evGW@r2SCAN predicts that pyrophyllite dehydroxylate (Al<sub>2</sub>Si<sub>4</sub>O<sub>11</sub>) (+2.25% biaxial strain in the (001) plane) has a calculated direct band gap of 8.267 eV. PET-MAD-S 1.6 (machine-learned potential) gives AgAuSn (F-43m, cubic) a B<sub>0</sub> of 80 GPa. WC predicts that SnGeSi4 (I-4m2) (+3.6% shear strain between [110] and [001]) has a strain energy of 5.488 meV per atom and a shearing stress (τ) of 2.159 GPa. PBEsol gives Cs<sub>2</sub>OsO<sub>2</sub>Cl<sub>4</sub> (C2/m, monoclinic) a mean atomic volume of 26.4 A^3/atom. OFR2 predicts that ordered In<sub>0.6</sub>Al<sub>0.4</sub>Sb<sub>0.4</sub>As<sub>0.6</sub> (R3m, rhombohedral) has a formation energy of -0.27 eV/atom. vdW-DF3-opt2 predicts that Al<sub>4</sub>NAs<sub>2</sub>P (I-4, tetragonal) has a calculated direct band gap of 0.938 eV. r²SCAN gives orthorhombic copper germanium selenide (Imm2, orthorhombic) (-0.5% biaxial strain in the (010) plane) a lowest ω<sub>opt</sub>(Γ) (< 0 if imaginary) of 52.11 cm^-1. r²SCAN gives Ba2TlSbO6 (I4/m) (at 4 GPa) (remark: without LO-TO splitting) an ω<sub>max</sub>(Γ) of 736 cm^-1. HSE06 gives MgZrAu2 (P63/mmc) a N(E) within ~0.2 eV of E<sub>F</sub> of 0.341 states/eV per atom. r²SCAN gives LaRuIrB<sub>2</sub> (I-4m2, tetragonal) a ρ<sub>0</sub> × λ (∥ c) of 33.83 10⁻¹⁶ Ω m². LDA gives MnAu2Ga (Fm-3m) (on the lattice of MnCu2Ga) a net magnetic moment μ of 0.76 μB/atom. r²SCAN predicts that Cs3OI (Pm-3m) (remark: without LO-TO splitting) has an ω<sub>max</sub>(Γ) of 69 cm^-1. HSE06 predicts that chalcopyrite copper indium diselenide (I-42d, tetragonal) (+1.6% uniaxial strain along [110]) has a calculated band gap E<sub>g</sub> of 0.74 eV. When unstrained CuInSe2 (I-42d) is measured, the band gap is 1.0 eV. LDA gives MgTlBiCl<sub>6</sub> (P312, trigonal) (remark: doubtful: it relaxed to a cell whose proportions differ from the given one's by over 8%) a C44 of 9.45 GPa, a Poisson's ratio (Voigt–Reuss–Hill average) of 0.369, an aggregate compressional wave velocity V<sub>P</sub> of 2.775 km/s, a transverse sound velocity v<sub>t</sub> of the polycrystalline aggregate of 1.263 km/s and a Debye temperature Θ<sub>D</sub> from the average sound velocity of 139.1 K. optB88-vdW gives BaAg2SnS4 (I222) a mean atomic volume of 26.0 A^3/atom. Experimentally, BaAg2SnS4 (I222) has a volume of 24.78 Å³/atom (diffraction). rev-vdW-DF2 gives 1T-hafnium ditelluride (at 1 GPa) a lowest ω<sub>opt</sub>(Γ) (< 0 if imaginary) of 93.19 cm^-1.